DFT results

1. orthorhombic W$_3$S$_8$O in Cmmm, pressurized to 8 GPa: GFN1-xTB (tight binding) average volume per atom 24.6 Å3/atom
2. monoclinic Pt$_2$CdSi$_2$ in C2/m, at the lattice parameters of MgPt$_2$Si$_2$: DFT (PBEsol) electronic density of states near the Fermi level (within about 0.2 eV) 0.330 states/eV per atom
3. ZrTaNbRu3 in P4mm: MACE-MPA-0 (machine-learned potential) average volume per atom 16.7 Å3/atom
4. rhombohedral ZnCd$_6$Se$_7$ in R3m: DFT (PBEsol) computed VBM–CBM gap 0.49 eV
5. Ag2In2STe3 in C2, at 1.5 GPa: r2SCAN meta-GGA lowest ω$_{opt}$(Γ) (< 0 if imaginary) 22.40 cm-1
6. cinnabar-type mercury telluride: DFT (PBEsol) (remark: without LO-TO splitting) highest optical phonon frequency at Γ 165 cm-1 [expt.: HgTe (zinc blende, F-43m): highest zone-centre phonon = 116 cm⁻¹ (film, 1.5 K, resonant Raman scattering)]
7. orthorhombic Sn$_2$AgNi$_5$ in Amm2: DFT (PBEsol) electronic density of states near the Fermi level (within about 0.2 eV) 0.612 states/eV per atom, shear modulus (VRH average) 57.46 GPa, polycrystalline Young's modulus (Hill) 155.1 GPa, Poisson's ratio (Hill) 0.349, v$_L$ (polycrystal) 4.995 km s⁻¹, speed of sound (shear waves, polycrystal) 2.402 km s⁻¹
8. tetragonal AuRhHf$_4$ in P4/mmm: MACE-MPA-0 (machine-learned potential) average volume per atom 19.6 Å3/atom
9. monoclinic MoZrSi$_2$ in P2$_1$/m: DFT (PBEsol) lowest ω$_{opt}$(Γ) (< 0 if imaginary) 135.4 cm-1
10. monoclinic Sr$_2$AgBr$_5$ in C2/c: DFT (PBEsol) m$_e$* 0.31 m₀
11. trigonal Ta$_4$Ba$_5$O$_{15}$ in P-3m1, +0.8% axial strain in the [1-100] direction: HSE06 hybrid DFT mean transverse strain ε$_{trans}$ -0.215 %
12. cubic gallium arsenate (GaAsO$_4$) in F-43m: AM05 mean clamped-ion dielectric constant 2.316, n$_{avg}$ (long-wavelength limit, mean over directions) 1.522, optical birefringence (extraordinary minus ordinary) 0.000
13. beta-tellurium trioxide, -1.5% (11-20) biaxial strain: evGW0@PBEsol computed VBM–CBM gap 3.60 eV [expt.: unstrained TeO3 (VF3-type rhombohedral (phase I, beta-TeO3), R-3c): band gap = 3.25 eV (powder)]
14. CsCl-type LiPd in Pm-3m: DFT-LDA electronic density of states near the Fermi level (within about 0.2 eV) 0.349 states/eV per atom, mean Fermi velocity ⟨v$_F$⟩ 7.789 10⁵ m/s
15. Ca2Au in I4/mmm: optB88-vdW free-carrier plasma energy averaged over all directions 4.890 eV, basal-plane Drude plasma energy ħω_p 4.857 eV, intraband plasma energy for polarisation parallel to the c axis 4.956 eV, orientationally averaged ρλ figure of merit 13.94 10⁻¹⁶ Ω m², basal-plane resistivity scaling figure of merit (ρ$_{0λ}$) 13.65 10⁻¹⁶ Ω m², ρ$_0$ × λ (∥ c) 14.57 10⁻¹⁶ Ω m²
16. trigonal SnTlScBr$_6$ in P312, -0.75% axial strain in the [1-100] direction: r²SCAN+rVV10 computed VBM–CBM gap 2.64 eV
17. double perovskite NbLa$_2$LiO$_6$: MACE-MPA-0 (machine-learned potential) average volume per atom 13.3 Å3/atom
18. MgGeAs2 in I-42d: r²SCAN-L average volume per atom 24.7 Å3/atom
19. rhombohedral tellurium disulfide (TeS$_2$) in R-3m: HSE06+D3 computed VBM–CBM gap 0.83 eV
20. rhombohedral Cu$_2$AuBa$_2$ in R-3m: r2SCAN meta-GGA E$_f$ -0.20 eV per atom
21. monoclinic Be$_2$KCsBr$_6$ in Cm: LAK computed VBM–CBM gap 5.05 eV
22. B19 PtV in Pmma, +1.6% axial strain in the [010] direction: DFT-LDA electronic density of states near the Fermi level (within about 0.2 eV) 1.006 states/eV per atom, mean Fermi velocity ⟨v$_F$⟩ 3.055 10⁵ m/s
23. Ba2CrNbS5O in I4mm: PBEsol+DMFT (remark: not the ground state) largest lasting magnetic moment of any d shell in the paramagnetic regime 3.083 Bohr magnetons, largest equal-time local magnetic moment of any d shell 3.309 Bohr magnetons
24. monoclinic La$_4$S$_2$TeSeH$_4$ in C2/m: r2SCAN meta-GGA orientationally averaged effective hole mass (harmonic average) 0.758 m₀, frequency of the highest optical mode at Γ in the computed cell 1061 cm-1, La$_2$SSeH$_2$–La$_2$STeH$_2$ mixing energy (P-3m1 endmembers as reference) 11.12 meV atom⁻¹
25. triclinic Ba$_2$Te$_2$SeS in P1, -2.4% (001) biaxial strain: HSE06 hybrid DFT average volume per atom 36.0 Å3/atom
26. trigonal Al$_8$Zr$_3$Lu in P3m1: DFT (PBEsol) (remark: without LO-TO splitting) highest optical phonon frequency at Γ 475 cm-1
27. orthorhombic PtZr$_2$Si$_2$ in Immm: WC computed VBM–CBM gap 0.00 eV
28. AlTe in Fm-3m: DFT-LDA electronic density of states near the Fermi level (within about 0.2 eV) 0.434 states/eV per atom, mean Fermi velocity ⟨v$_F$⟩ 10.08 10⁵ m/s
29. trigonal TlGeP in P3m1: DFT (PBEsol) single-crystal elastic constant C33 121.6 GPa, single-crystal elastic constant C44 27.56 GPa, Poisson's ratio (Hill) 0.268, v$_L$ (polycrystal) 3.835 km s⁻¹, speed of sound (shear waves, polycrystal) 2.160 km s⁻¹, elastic Debye temperature θ$_D$ 242.4 K
30. hexagonal Hf$_2$CP in P6$_3$/mmc: MACE-MPA-0 (machine-learned potential) B$_0$ 185 GPa
31. tetragonal Bi$_4$Sn$_2$ZnHg in I-4: HSE06 hybrid DFT E$_f$ 0.06 eV per atom
32. hexagonal AuHf$_4$GeN$_2$ in P-6m2: LAK (remark: doubtful: it includes the strain energy of another functional's geometry) E$_f$ -1.10 eV per atom